compound & symmetry & system & method & remark & mean atomic volume [Å³ per atom] & observed \\
\hline
TlCuSe & P6$_3$/mmc & - & PET-MAD-S 1.6 (machine-learned potential) & - & 23.8 & - \\
Nb$_2$MnIn & P4/mmm & -0.5% biaxial strain in the (001) plane & DFT-r2SCAN & - & 16.9 & - \\
NaLiCoS$_2$ & Cm & - & DFT-HSE06 & - & 18.2 & - \\
BaSiP$_2$O$_8$ & C2/m & - & DFT-PBEsol & - & 12.4 & - \\
BaB2HfO6 & R-3 & - & DFT-r2SCAN & - & 12.9 & BaB2HfO6 (R3c): volume 13.00 Å³/atom (295 K, diffraction) \\
MnAl$_2$HfO$_6$ & R3 & - & DFT-PBEsol & not the ground state & 9.9 & - \\
LuPt$_3$Ge & P4mm & - & DFT-PBEsol & - & 18.2 & - \\
O1-nickel dioxide & P-3m1 & - & PET-OMAD-S+D3(BJ) (machine-learned potential) & - & 9.8 & - \\